Calculated properties

r2SCAN meta-GGA run on Mn3Fe2CoNi3 in P4mm, tetragonal finished: V/N = 12.1 Å^3/atom
r2SCAN meta-GGA run on palmierite-type Ba3Nb2O8 in R-3m, rhombohedral finished: V/N = 17.4 Å^3/atom [lab value: volume 17.29 Å³/atom (diffraction)]